{"compound": "monoclinic Ga2Al2NP3", "space_group": "Pm, #6", "method": "PET-OMAD-S (machine-learned potential)", "bulk elastic modulus [GPa]": 92}
{"compound": "Ba2LaTaO6", "space_group": "Fm-3m", "method": "PBEsol", "bulk elastic modulus [GPa]": 136}
{"compound": "orthorhombic HfW3Si4", "space_group": "Pmm2, #25", "method": "PET-OMAD-S (machine-learned potential)", "bulk elastic modulus [GPa]": 175}
{"compound": "tetragonal Pb2ZrNbO6", "space_group": "P4mm, #99", "method": "MACE-MPA-0 (machine-learned potential)", "bulk elastic modulus [GPa]": 118}
{"compound": "Sn2GeSi5", "space_group": "P-42m", "method": "r²SCAN", "bulk elastic modulus [GPa]": 75}
{"compound": "tetragonal LaSH", "space_group": "P4/nmm, #129", "method": "PBE+D3", "bulk elastic modulus [GPa]": 76}
{"compound": "trigonal ordered HgSe0.5Te0.5", "space_group": "P3m1, #156", "system": "in the Cd2SeTe lattice", "method": "SevenNet-0 (machine-learned potential)", "bulk elastic modulus [GPa]": 41}
{"compound": "dhcp aluminum", "method": "EAM (force field)", "bulk elastic modulus [GPa]": 72, "lab value": "Al (Fm-3m): bulk modulus = 72 GPa (298 K)"}
{"compound": "tetragonal TaVC2", "space_group": "P4/mmm, #123", "method": "PBE", "bulk elastic modulus [GPa]": 308}
{"compound": "In2BPAs2", "space_group": "I-4m2", "method": "PET-OMat-S+D3(BJ) (machine-learned potential)", "bulk elastic modulus [GPa]": 73}
{"compound": "cubic MgO (magnesia)", "space_group": "F-43m, #216", "system": "in the ZnO lattice", "method": "r²SCAN", "bulk elastic modulus [GPa]": 128, "lab value": "unstrained MgO (NaCl-type cubic, Fm-3m): bulk modulus = 160 GPa (powder, 300 K, synchrotron XRD in diamond-anvil cell)"}
{"compound": "hexagonal La2SSe2", "space_group": "P-6m2, #187", "method": "MACE-MPA-0 (machine-learned potential)", "bulk elastic modulus [GPa]": 49}
{"compound": "trigonal ordered CdSe0.5Te0.5", "space_group": "P3m1, #156", "method": "PET-OMat-S (machine-learned potential)", "bulk elastic modulus [GPa]": 39}
{"compound": "orthorhombic CoCuSn8", "space_group": "C222, #21", "method": "SevenNet-l3i5 (machine-learned potential)", "bulk elastic modulus [GPa]": 53}
{"compound": "tetragonal LaSi2TaO8", "space_group": "I-4m2, #119", "method": "PBE", "bulk elastic modulus [GPa]": 178}
{"compound": "CdSnN2", "space_group": "R3m", "method": "MACE-MPA-0 (machine-learned potential)", "bulk elastic modulus [GPa]": 122}